DFT results

IrSc2 (Fd-3m) was studied in SevenNet-l3i5 (machine-learned potential), where its E_form equals -0.77 eV/atom.
the Cu4La5Zn(101) surface (P4/mmm) (7.1 Å thick film) was studied in r²SCAN, where its avg. NN distance r_NN equals 2.805 Å, its slab thickness d between the centres of the outermost atoms equals 5.839 Å and its minimum distance between any two atoms equals 2.470 Å.
Within r²SCAN, the AgGe2La2Pd(11-20) surface (P-6m2) (4.4 Å thick film) is found to have an E_vac − E_F of 3.81 eV.
Within r2SCAN+D3(BJ), the CNTa4(010) surface (C2/m) (7.7 Å thick film) is found to have an E_vac − E_F of 3.67 eV.
Within HSE06+D3(BJ), Sb2Se2Te (R3m) is found to have a calculated largest energy gap near the Fermi level of 0.619 eV and a calculated electronic gap between occupied and empty levels of 0.619 eV.
Within r²SCAN, the scheelite-type CaMoO4(001) surface (11.3 Å thick film) is found to have a calculated E_g of 3.71 eV. Experiment gives bulk CaMoO4 (I41/a) a band gap of 4.76 eV (single crystal, optical absorption edge).
the Ba2NiPt(11-20) surface (R3m) (6.5 Å thick film) was studied in r²SCAN (remark: doubtful: it includes the strain energy of another functional's geometry), where its specific surface energy equals 0.63 J/m^2.
Pb2CoWO6 (C2/m) was studied in r2SCAN+rVV10 (remark: not the ground state), where its largest atomic spin magnetic moment equals 2.663 Bohr magnetons.
Within GGA-PBEsol, S substituting for I in BaH4O2I2 (C2/c) (1 in 8) (remark: doubtful: the result may have an error that comes from the set-up or the analysis) is found to have a largest atomic spin magnetic moment of 0.393 Bohr magnetons.
the Hf2MoPd(110) surface (Fm-3m) (11.5 Å thick film) was studied in mTASK, where its calculated E_g equals 0.00 eV.
Within r²SCAN, the tetragonal SiU3(101) surface (9.7 Å thick film) is found to have a density of states N(E) averaged over approximately E_F ± 0.2 eV of 2.272 states/eV per atom.
Substitutional germanium on the gallium site in CGaZr2 (R3m) (substitution level 1/7) was studied in vdW-DF2, where its density of states N(E) averaged over approximately E_F ± 0.4 eV equals 0.430 states/eV per atom.